Simulation summary

Al1 Cu3 In2 O6 [C2/m] by r²SCAN => lattice parameter a 5.461 Å, lattice constant b 9.477 Å, cell parameter along the c axis 6.006 Å, crystal density 6.099 g/cc, average nearest-neighbor distance 1.902 Å, lattice angle β of the conventional cell 107.9 °
Ra1 Se3 Sr2 [P-3m1] by HSE => lattice parameter a 4.559 Å, cell parameter along the c axis 11.22 Å, crystal density 5.248 g/cc, average nearest-neighbor distance 3.200 Å, average distance between Sr and its 6 nearest neighbours 3.171 Å
Al1 In2 N4 Sc1 [Cmmm], uniaxial strain ∥ [001]: -3% by r²SCAN => lattice parameter a 6.359 Å, lattice constant b 9.084 Å, cell parameter along the c axis 3.096 Å, crystal density 6.641 g/cc, average nearest-neighbor distance 2.186 Å, minimum distance from N to its nearest neighbors 2.145 Å
Ag1 Cu1 Sc2 Se4 [Cm], at a pressure of 6 GPa by r²SCAN => lattice parameter a 14.27 Å, lattice constant b 3.844 Å, cell parameter along the c axis 6.580 Å, crystal density 5.890 g/cc, average nearest-neighbor distance 2.508 Å, minimum distance from Se to its nearest neighbors 2.418 Å
Cu1 Ir2 Zn1 [P4mm] by GGA-PBEsol => lattice parameter a 2.708 Å, cell parameter along the c axis 7.238 Å, crystal density 16.06 g/cc, average nearest-neighbor distance 2.608 Å
beta-W by r²SCAN => lattice parameter a 5.053 Å, crystal density 18.93 g/cc, average nearest-neighbor distance 2.601 Å, minimum distance from W to its nearest neighbors 2.527 Å, largest W–ligand distance in the first coordination shell 3.094 Å [experiment: a = 5.03 Å (beta-W type (A15)), density = 19.1 g/cm³ (β (A15, Cr3Si type), pycnometric)]
C1 Hf2 N4 [P-3m1] by HSE => lattice parameter a 3.504 Å, cell parameter along the c axis 7.998 Å, crystal density 8.299 g/cc, average nearest-neighbor distance 1.710 Å, minimum distance from C to its nearest neighbors 1.223 Å, largest C–ligand distance in the first coordination shell 1.223 Å
Al2 As1 Ga2 N3 [P3m1] by r²SCAN => lattice parameter a 3.318 Å, cell parameter along the c axis 11.11 Å, crystal density 4.864 g/cc, average nearest-neighbor distance 1.994 Å, minimum distance from As to its nearest neighbors 2.295 Å, largest As–ligand distance in the first coordination shell 2.476 Å
MgLa2GeO6 [R-3] by HSE => lattice parameter a 5.515 Å, cell parameter along the c axis 13.29 Å, crystal density 6.697 g/cc, average nearest-neighbor distance 2.013 Å, minimum distance from La to its nearest neighbors 2.422 Å, largest La–ligand distance in the first coordination shell 2.422 Å
Ca2FeCo3Si2P2 [C2], +1.2% biaxial strain in the (001) plane by r²SCAN => lattice parameter a 5.460 Å, lattice constant b 9.915 Å, cell parameter along the c axis 5.372 Å, crystal density 4.921 g/cc, average nearest-neighbor distance 2.368 Å, minimum distance from Fe to its nearest neighbors 2.192 Å
TiPtSSe3 [Pm] by r²SCAN+D3(BJ) => lattice parameter a 5.885 Å, lattice constant b 3.583 Å, cell parameter along the c axis 5.956 Å, crystal density 6.769 g/cc, average nearest-neighbor distance 2.423 Å, lattice angle β of the conventional cell 90.43 °
Sn7STe6 [R-3m] by r²SCAN => lattice parameter a 4.451 Å, cell parameter along the c axis 76.03 Å, crystal density 6.218 g/cc, average nearest-neighbor distance 3.129 Å
B1 In1 P1 Sb1 [R3m] by r²SCAN => lattice parameter a 3.929 Å, cell parameter along the c axis 19.67 Å, crystal density 5.271 g/cc, average nearest-neighbor distance 2.198 Å, minimum distance from Sb to its nearest neighbors 2.389 Å, largest Sb–ligand distance in the first coordination shell 2.389 Å
Al2PAs [Pmc21], +1.5% uniaxial strain along [100] by r²SCAN => lattice parameter a 3.993 Å, lattice constant b 6.775 Å, cell parameter along the c axis 6.448 Å, crystal density 3.044 g/cc, average nearest-neighbor distance 2.397 Å, minimum distance from P to its nearest neighbors 2.371 Å
SrMg2PtGe [I4mm] by r²SCAN => lattice parameter a 4.451 Å, cell parameter along the c axis 11.34 Å, crystal density 5.970 g/cc, average nearest-neighbor distance 2.744 Å
L-Mg<sub>2</sub>NF by r²SCAN => lattice parameter a 4.161 Å, cell parameter along the c axis 10.04 Å, crystal density 3.118 g/cc, average nearest-neighbor distance 2.114 Å, minimum distance from N to its nearest neighbors 2.114 Å, largest N–ligand distance in the first coordination shell 2.133 Å [experiment: a = 4.186, c = 10.042 Å (diffraction), density = 3.07 g/cm³ (tetragonal, X-ray density, powder X-ray diffraction)]
CuS2 [Pnnm] by r²SCAN => lattice parameter a 4.708 Å, lattice constant b 5.817 Å, cell parameter along the c axis 3.585 Å, crystal density 4.318 g/cc, average nearest-neighbor distance 2.163 Å [experiment: CuS2 (pyrite type, Pa-3): density = 4.24 g/cm³]
stannite-type Cu<sub>2</sub>ZnSiTe<sub>4</sub> by r²SCAN => lattice parameter a 5.978 Å, cell parameter along the c axis 11.90 Å, crystal density 5.708 g/cc, average nearest-neighbor distance 2.570 Å, minimum distance from Te to its nearest neighbors 2.555 Å, largest Te–ligand distance in the first coordination shell 2.672 Å [experiment: a = 5.98, c = 11.78 Å (tetragonal), density = 5.77 g/cm³ (stannite, 300 K, X-ray)]
Cs1 H1 S1 [P2<sub>1</sub>/m], biaxial ε<sub>∥</sub> = -1%, (010) plane by r²SCAN => lattice parameter a 4.831 Å, lattice constant b 5.440 Å, cell parameter along the c axis 7.192 Å, crystal density 2.984 g/cc, average nearest-neighbor distance 1.971 Å, minimum distance from S to its nearest neighbors 1.344 Å
Ga4 S1 Se3 [P6<sub>3</sub>mc] by r²SCAN+D3(BJ) => lattice parameter a 3.712 Å, cell parameter along the c axis 31.91 Å, crystal density 4.779 g/cc, average nearest-neighbor distance 2.419 Å, minimum distance from Ga to its nearest neighbors 2.368 Å, largest Ga–ligand distance in the first coordination shell 2.444 Å
Ge5 Sn3 [P-4m2], biaxial ε<sub>∥</sub> = +1.5%, (110) plane by r²SCAN => lattice parameter a 4.259 Å, cell parameter along the c axis 12.24 Å, crystal density 5.379 g/cc, average nearest-neighbor distance 2.608 Å, minimum distance from Ge to its nearest neighbors 2.539 Å, largest Ge–ligand distance in the first coordination shell 2.655 Å
δ-Pd<sub>2</sub>Al<sub>3</sub> [P-3m1], biaxial ε<sub>∥</sub> = +2%, (11-20) plane by r²SCAN => lattice parameter a 4.258 Å, cell parameter along the c axis 5.279 Å, crystal density 5.996 g/cc, average nearest-neighbor distance 2.562 Å, minimum distance from Pd to its nearest neighbors 2.555 Å, largest Pd–ligand distance in the first coordination shell 2.992 Å [experiment: unstrained Pd2Al3 (P-3m1): a = 4.227, c = 5.167 Å; unstrained Pd2Al3 (P-3m1): density = 6.132 g/cm³ (X-ray)]
Au2 In1 Sn1 [Pm] by GGA-PBEsol => lattice parameter a 3.797 Å, lattice constant b 4.176 Å, cell parameter along the c axis 5.561 Å, crystal density 12.44 g/cc, average nearest-neighbor distance 2.791 Å, lattice angle β of the conventional cell 108.2 °
Al3 Ga1 Mo4 Zr4 [Amm2], biaxial ε<sub>∥</sub> = -1.2%, (001) plane by r²SCAN => lattice parameter a 5.337 Å, lattice constant b 5.338 Å, cell parameter along the c axis 15.01 Å, crystal density 6.986 g/cc, average nearest-neighbor distance 2.714 Å, minimum distance from Ga to its nearest neighbors 2.717 Å
O12 Tl6 W1 [R-3] by r²SCAN => lattice parameter a 9.770 Å, cell parameter along the c axis 9.399 Å, crystal density 10.27 g/cc, average nearest-neighbor distance 2.052 Å
Ag1 Lu1 O1 [P4/nmm] by GGA-PBEsol => lattice parameter a 3.749 Å, cell parameter along the c axis 7.219 Å, crystal density 9.780 g/cc, average nearest-neighbor distance 2.375 Å
Mg4 Se3 Te1 [Pm-3m], biaxial ε<sub>∥</sub> = +2%, (111) plane by HSE => lattice parameter a 5.651 Å, crystal density 4.251 g/cc, average nearest-neighbor distance 2.826 Å, minimum distance from Mg to its nearest neighbors 2.826 Å, largest Mg–ligand distance in the first coordination shell 2.826 Å, out-of-plane strain ε<sub>⊥</sub> for the (111) orientation -1.147 %
Al1 B1 N2 [Cm], biaxial ε<sub>∥</sub> = +0.75%, (001) plane by r²SCAN+rVV10 => lattice parameter a 5.676 Å, lattice constant b 2.731 Å, cell parameter along the c axis 4.804 Å, crystal density 3.021 g/cc, average nearest-neighbor distance 1.588 Å, minimum distance from N to its nearest neighbors 1.496 Å
Ge1 Rh4 Si1 Ti2 [Cmmm], biaxial ε<sub>∥</sub> = -0.75%, (001) plane by GGA-PBEsol => lattice parameter a 5.504 Å, lattice constant b 7.038 Å, cell parameter along the c axis 5.576 Å, crystal density 9.350 g/cc, average nearest-neighbor distance 2.628 Å, minimum distance from Si to its nearest neighbors 2.623 Å
Bi1 La1 Na2 S4 [P2/m], uniaxial strain ∥ [100]: +0.5% by r²SCAN => lattice parameter a 7.129 Å, lattice constant b 4.135 Å, cell parameter along the c axis 7.149 Å, crystal density 4.370 g/cc, average nearest-neighbor distance 2.880 Å, minimum distance from La to its nearest neighbors 2.883 Å
CuAu-ordered CuInS<sub>2</sub>, biaxial ε<sub>∥</sub> = +1%, (001) plane by HSE => lattice parameter a 3.988 Å, cell parameter along the c axis 5.452 Å, crystal density 4.644 g/cc, average nearest-neighbor distance 2.384 Å, minimum distance from Cu to its nearest neighbors 2.350 Å, largest Cu–ligand distance in the first coordination shell 2.350 Å [experiment: unstrained CuInS2 (chalcopyrite, I-42d): density = 4.75 g/cm³; unstrained CuInS2 (P-4m2): a = 3.932, c = 5.498 Å (single crystal, single-crystal X-ray diffraction)]
S5 Se1 Sn2 Zr1 [P3m1] by rVV10 => lattice parameter a 3.749 Å, cell parameter along the c axis 17.65 Å, crystal density 4.391 g/cc, average nearest-neighbor distance 2.627 Å